First-principles data

hybrid DFT (HSE06) run on Cs2SiF6 (space group Fm-3m), +1% biaxial strain in the (111) plane finished: calculated VBM–CBM gap = 9.03 eV
r2SCAN-L run on AlScPt2Ga2 (space group P-3m1), lattice fixed to that of MgScPt2Ga2 finished: density of states within about 0.2 eV of the Fermi energy = 0.418 states/eV per atom
DFT (r2SCAN) run on Nb6W (space group C2/m) finished: W-site bond length averaged over the 8 nearest neighbours = 2.802 Å
hybrid DFT (HSE06) run on Mo3Co2NiSi3 (space group P3m1), under uniaxial strain of +1% in the [1-100] direction finished: calculated VBM–CBM gap = 0.00 eV
rev-vdW-DF2 run on SbS2 (space group C2/m) finished: directionally averaged hole effective mass (harmonic mean) = 0.526 m_e
v2-sregTM run on V2Ti3Si4 (space group P21/c) finished: density of states within about 0.4 eV of the Fermi energy = 0.508 states/eV per atom
MACE-MPA-0 (machine-learned potential) run on TiP (space group Fm-3m) finished: Hill-averaged shear modulus GH = 89.45 GPa, modulus of elasticity (Hill average) = 212.5 GPa, elastic stiffness constant C11 = 308.2 GPa, elastic stiffness constant C12 = 16.22 GPa, elastic stiffness constant C44 = 63.72 GPa, Poisson's ratio (Voigt–Reuss–Hill average) = 0.188
PBEsol+D3(BJ) run on BaCuN (space group C2/c) finished: calculated VBM–CBM gap = 0.00 eV
DFT (r2SCAN) run on AgAlFBr3 (space group P1) finished: calculated direct gap Eg,dir = 3.798 eV
DFT (PBEsol) run on Cd2GeO4 (space group I4/mmm) (remark: doubtful: two programs disagree under PBEsol) finished: energy at which optical absorption first reaches 10 per micrometre = 2.657 eV
DFT (r2SCAN) run on Ti5C4N (space group Immm), (010) in-plane biaxial strain of +1.5% finished: longest N–X distance (X = first-shell neighbor) = 2.205 Å, perpendicular strain ε⊥ along the (010) normal = -0.650 %
B1WC run on Sn2SSeTe2 (space group P2) finished: energy at which optical absorption first reaches 10 per micrometre = 1.599 eV, reflectivity R(λ = 589 nm) = 55.33 %, RI at 589 nm = 5.239, extinction coefficient at 589 nm = 2.826, RI at 193 nm = 1.419, extinction coefficient at 193 nm = 2.210
DFT (r2SCAN) run on Ti2Ru8Zn3InGa2 (space group I4/mmm) finished: density of states within about 0.4 eV of the Fermi energy = 0.967 states/eV per atom
MACE-MPA-0+D3(BJ) (machine-learned potential) run on Cs3Cu2I (space group P4/mmm) finished: elastic stiffness constant C44 = 3.39 GPa, Poisson's ratio (Voigt–Reuss–Hill average) = 0.268, longitudinal acoustic velocity (polycrystalline average) = 2.108 km s⁻¹, transverse acoustic velocity vT in polycrystalline form = 1.187 km s⁻¹, ΘD (elastic) = 113.2 K
DFT (PBEsol) run on CrGeAl2 (space group I4/mmm), under an applied pressure of 15 GPa finished: V/N = 12.8 Å³/atom
DFT (r2SCAN) run on La4SiGe3 (space group Cm) finished: V/N = 26.8 Å³/atom
EV93 run on FeNi5 (space group P4/mmm), (001) in-plane biaxial strain of +3% finished: magnetic moment per atom = 0.98 μB per atom
hybrid DFT (HSE06) run on LaAu4Cd3 (space group P4/mmm) finished: calculated VBM–CBM gap = 0.00 eV
DFT (r2SCAN) run on V8CrMo3 (space group C2/m), +0.5% biaxial strain in the (100) plane finished: V/N = 13.7 Å³/atom
PET-OMat-S (machine-learned potential) run on SiGe (space group P3m1) finished: elastic stiffness constant C44 = 47.35 GPa, Poisson's ratio (Voigt–Reuss–Hill average) = 0.206, theoretical Vickers hardness (Hv, empirical model) = 8.020 GPa, longitudinal acoustic velocity (polycrystalline average) = 6.138 km s⁻¹, transverse acoustic velocity vT in polycrystalline form = 3.734 km s⁻¹, ΘD (elastic) = 438.6 K
MACE-MPA-0 (machine-learned potential) run on SrZnO2 (space group R-3m), -1% biaxial strain in the (10-10) plane finished: V/N = 19.2 Å³/atom; vs measured: unstrained SrZnO2 (Pnma): volume 13.90 Å³/atom (diffraction)
DFT (PBEsol) run on HfFe4Al8 (space group I4/mmm) finished: magnetic moment per atom = 0.36 μB per atom
PET-MAD-S 1.6 (machine-learned potential) run on Ag (space group Pm-3n) finished: V/N = 18.1 Å³/atom; vs measured: Ag (Fm-3m): volume 16.87 Å³/atom (diffraction)
DFT (PBEsol) run on LaMn2Si2C (space group P4/mmm), FM ordering finished: lattice parameter a = 3.901 Å, cell parameter along the c axis = 5.362 Å, density ρ = 6.450 g/cm3, mean nearest-neighbour distance = 2.222 Å
DFT (r2SCAN) run on NbIrAgAl (space group P42/mmc) finished: reflectivity R(λ = 589 nm) = 49.28 %, RI at 589 nm = 3.347, extinction coefficient at 589 nm = 2.738, RI at 193 nm = 1.883, extinction coefficient at 193 nm = 2.369
SevenNet-0+D3(BJ) (machine-learned potential) run on C12H32N2S9 (space group C2) finished: V/N = 10.7 Å³/atom
PET-OMat-S (machine-learned potential) run on Pd2PtB2 (space group C2) finished: V/N = 12.2 Å³/atom
DFT (r2SCAN) run on LiOsBr6 (space group R-3m), at 1 GPa finished: magnetic moment per atom = 0.38 μB per atom
LDA (VWN) run on Cu2InSn (space group Cmmm) finished: density of states within about 0.2 eV of the Fermi energy = 0.339 states/eV per atom, mean magnitude of the group velocity on the Fermi surface = 10.60 10⁵ m/s
DFT (PBEsol) run on CoPd2 (space group Immm) finished: bulk elastic modulus = 209 GPa
PET-OMat-S (machine-learned potential) run on ScSi2 (space group P6/mmm) finished: V/N = 17.1 Å³/atom; vs measured: volume 15.02 Å³/atom (diffraction)
DFT (r2SCAN) run on CsRb2BiO4 (space group I-42m) finished: calculated VBM–CBM gap = 2.27 eV